Calculated properties

formula & space group & case & experiment & theory & remark & calculated energy gap [eV] \\
\hline
Sn5Se5S (100) & C2/m & d_slab = 18.3 Å & - & HSE12s & - & 0.0 \\
Co3Fe2 & - & thin film exposing the (0001) face, approximately 10 Å thick, {111} in cubic notation & - & r²SCAN & not the ground state & 0.0 \\
Zr5HfN5 & C2/m & - & - & HSE & - & 0.0 \\
Pt5P2 (001) & C2/c & d_slab = 11.0 Å & - & TM & - & 0.0 \\
SnSSe & C2/c & sheet, 1 layer & SnSSe (alloy, P-3m1): band gap = 1.59 eV (nanostructure, diffuse reflectance) & mBEEF & - & 1.6 \\
GaCo2Ge2 (0001) & P-3m1 & d_slab = 18.9 Å & - & HSE & - & 0.0 \\
Cu2Ag7 (100) & C2/m & d_slab = 13.0 Å & - & GGA-PBEsol & - & 0.0 \\
Pt4Ni5 & - & (100) film, about 8 Å thick ({110} on the underlying cubic axes), with Co for the outermost Ni & - & HSE & - & 0.0 \\
Ti6In2N & - & (111) film, about 10 Å thick (on the ordered crystal's own axes) & - & r²SCAN & - & 0.0 \\
Y3PSb2 & I4/mmm & - & - & HSE & - & 0.0 \\
In2MgPo4 (101) & I-42m & d_slab = 17.1 Å & - & HSE & - & 0.9 \\
Al2Rh2Ge & C2/m & - & - & r²SCAN & - & 0.0 \\
ZrTiC & C2/m & (001) surface, 10.8 Å film & - & SOGGA & - & 0.0 \\
Sn2Pd8Pt (001) & Immm & d_slab = 5.9 Å & - & HSE & - & 0.0 \\
HgZn3S4 & P3m1 & (11-20) surface, 5.8 Å film & - & r²SCAN & - & 2.5 \\
Ga2Pd7Sc (100) & I4/mmm & d_slab = 6.0 Å & - & HISS & - & 0.0 \\
Ti3ZrN2 (010) & Amm2 & d_slab = 6.9 Å & - & MS1 & - & 0.0 \\
Co2Ir3W & - & thin film exposing the (110) face, thickness: approx. 8 Å, indexing: ordered cell, substitution: Ru for outermost Co & - & r²SCAN & - & 0.0 \\
BiSb5Se9 & P31m & - & - & N12-SX & - & 0.7 \\
ScRbPo2 & R-3m & - & - & HSE & - & 1.4 \\
Zr2TaFe & P4mm & (110) surface, 4.4 Å film & - & HSE & - & 0.0 \\
MgAg2SnTe4 & I-42m & - & - & GGA-PBEsol & - & 0.0 \\
Cs2LiSb & Cmcm & (010) surface, 13.1 Å film & - & r²SCAN & - & 0.2 \\
AlGaHf (001) & P4/nmm & d_slab = 7.0 Å & - & HSE & - & 0.0 \\
InNb3 & P4/mmm & - & InNb3 (Pm-3n): band gap = 0 eV (a metal, no gap) & DFT-LDA & - & 0.0 \\
Y3NiAl3Ge2 & P-62m & (10-10) surface, 11.9 Å film & - & HSE & - & 0.0 \\
Cu2USr2S5 & C2/m & - & - & HSE & - & 1.5 \\
Sn2MnMg3Br18 & P-1 & - & - & HSE & - & 0.9 \\
InAl3Ga4Mn4 & Imm2 & - & - & GGA-PBEsol & - & 0.0 \\
CuAgAl2S3Te & P1 & - & - & DD-RSH-CAM & - & 2.7 \\
SnNi2S3 & P-3m1 & - & - & HSE & doubtful: this method may have relaxed the cell to another structure than the given one & 0.8 \\
Na5HCl4 (100) & I4/mmm & d_slab = 3.9 Å & - & HISS & - & 5.0 \\